PET-OMAD-S (machine-learned potential) run on MoZn₂Al [P4/mmm, No. 123] finished: G_VRH = 67.82 GPa, polycrystalline Young's modulus (Hill) = 175.5 GPa, elastic constant C11 = 183.6 GPa, elastic constant C12 = 138.8 GPa, elastic constant C13 = 103.3 GPa, elastic constant C33 = 218.5 GPa
PET-OMAD-S (machine-learned potential) run on Pb2Mg2S3Se [R-3m] finished: G_VRH = 34.51 GPa, polycrystalline Young's modulus (Hill) = 87.38 GPa, elastic constant C11 = 96.65 GPa, elastic constant C12 = 38.94 GPa, elastic constant C13 = 44.47 GPa, elastic constant C33 = 113.8 GPa
SevenNet-0 (machine-learned potential) run on LaPdIrGe₂ [I4̄m2, No. 119] finished: G_VRH = 25.74 GPa, polycrystalline Young's modulus (Hill) = 71.66 GPa, elastic constant C11 = 151.9 GPa, elastic constant C12 = 74.61 GPa, elastic constant C13 = 97.64 GPa, elastic constant C33 = 159.1 GPa
MACE-MPA-0 (machine-learned potential) run on MgSc₂C [R3̄m, No. 166] finished: G_VRH = 27.02 GPa, polycrystalline Young's modulus (Hill) = 68.87 GPa, elastic constant C11 = 127.7 GPa, elastic constant C12 = 37.83 GPa, elastic constant C13 = 17.05 GPa, elastic constant C33 = 78.26 GPa
GGA-PBEsol run on Cd₄SeO₃ [P4̄3m, No. 215] finished: G_VRH = 12.82 GPa, polycrystalline Young's modulus (Hill) = 36.66 GPa, highest phonon frequency at q = 0 for the cell used in the calculation = 409.8 cm⁻¹, energy of mixing ΔE_mix (reference states: CdSe and CdO, both in space group F4̄3m) = 69.25 meV atom⁻¹, ν_VRH = 0.429, longitudinal acoustic velocity (polycrystalline average) = 4.030 km/s
MACE-MPA-0 (machine-learned potential) run on YZrIr2Al [I-4m2] finished: G_VRH = 25.19 GPa, polycrystalline Young's modulus (Hill) = 71.01 GPa, elastic constant C11 = 141.0 GPa, elastic constant C12 = 118.0 GPa, elastic constant C13 = 116.6 GPa, elastic constant C33 = 217.8 GPa
GGA-PBEsol run on thortveitite (Sc2Si2O7) [C2/m] finished: G_VRH = 72.49 GPa, polycrystalline Young's modulus (Hill) = 190.0 GPa, highest phonon frequency at q = 0 for the cell used in the calculation = 1136 cm⁻¹, ν_VRH = 0.311, longitudinal acoustic velocity (polycrystalline average) = 8.828 km/s, transverse acoustic velocity v_T in polycrystalline form = 4.626 km/s; vs lab value: Young's modulus = 229 GPa (beta (type C), ceramic, 300 K, nanoindentation)
Stillinger-Weber (force field) run on Cd2Hg3Te5 [I-4m2] finished: G_VRH = 16.51 GPa, polycrystalline Young's modulus (Hill) = 43.84 GPa, elastic constant C11 = 66.60 GPa, elastic constant C12 = 26.68 GPa, elastic constant C13 = 34.04 GPa, elastic constant C33 = 59.11 GPa
PET-OMat-S (machine-learned potential) run on Cu₂SnSeTe₂ [Cmc2₁, No. 36] finished: G_VRH = 16.77 GPa, polycrystalline Young's modulus (Hill) = 45.08 GPa, ν_VRH = 0.344, longitudinal acoustic velocity (polycrystalline average) = 3.483 km/s, transverse acoustic velocity v_T in polycrystalline form = 1.698 km/s, Debye temperature from elastic constants = 187.9 K
GGA-PBEsol run on ordered In₀.₅Al₀.₅Se [C2/c, No. 15] finished: G_VRH = 13.33 GPa, polycrystalline Young's modulus (Hill) = 33.32 GPa, ν_VRH = 0.250, longitudinal acoustic velocity (polycrystalline average) = 2.843 km/s, transverse acoustic velocity v_T in polycrystalline form = 1.641 km/s, Debye temperature from elastic constants = 185.2 K
PET-OMAD-S (machine-learned potential) run on Ca₂GaSi₃ [Pmm2, No. 25] finished: G_VRH = 30.55 GPa, polycrystalline Young's modulus (Hill) = 78.26 GPa, ν_VRH = 0.281, longitudinal acoustic velocity (polycrystalline average) = 5.604 km/s, transverse acoustic velocity v_T in polycrystalline form = 3.095 km/s, Debye temperature from elastic constants = 376.3 K
DFT-LDA run on LuScTa₂O₈ [P2, No. 3] finished: G_VRH = 58.92 GPa, polycrystalline Young's modulus (Hill) = 156.6 GPa, highest phonon frequency at q = 0 for the cell used in the calculation = 827.6 cm⁻¹, energy of mixing ΔE_mix (reference states: ScTaO₄ and LuTaO₄, both in space group P2/c) = 15.98 meV atom⁻¹, ν_VRH = 0.329, longitudinal acoustic velocity (polycrystalline average) = 5.210 km/s
SevenNet-l3i5 (machine-learned potential) run on Zr6CuGa [Pm-3] finished: G_VRH = 24.65 GPa, polycrystalline Young's modulus (Hill) = 67.97 GPa, elastic constant C11 = 149.6 GPa, elastic constant C12 = 65.13 GPa, elastic constant C44 = 16.92 GPa, ν_VRH = 0.379
GGA-PBEsol run on SrH2 [Fm-3m] finished: G_VRH = 25.60 GPa, polycrystalline Young's modulus (Hill) = 62.77 GPa, elastic constant C11 = 72.22 GPa, elastic constant C12 = 21.10 GPa, elastic constant C44 = 25.63 GPa, highest phonon frequency at q = 0 for the cell used in the calculation = 1002 cm⁻¹
GGA-PBEsol run on Cs3RbPd2H8 [P-4] finished: G_VRH = 5.31 GPa, polycrystalline Young's modulus (Hill) = 14.03 GPa, highest phonon frequency at q = 0 for the cell used in the calculation = 1868 cm⁻¹, energy of mixing ΔE_mix (reference states: Cs₂PdH₄ and Rb₂PdH₄, both in space group P42/mnm) = 1.947 meV atom⁻¹, ν_VRH = 0.321, longitudinal acoustic velocity (polycrystalline average) = 2.335 km/s
PET-OMAD-S (machine-learned potential) run on B2 PdAl [Pm-3m] finished: G_VRH = 53.39 GPa, polycrystalline Young's modulus (Hill) = 143.5 GPa, elastic constant C11 = 190.7 GPa, elastic constant C12 = 134.9 GPa, elastic constant C44 = 82.28 GPa, ν_VRH = 0.344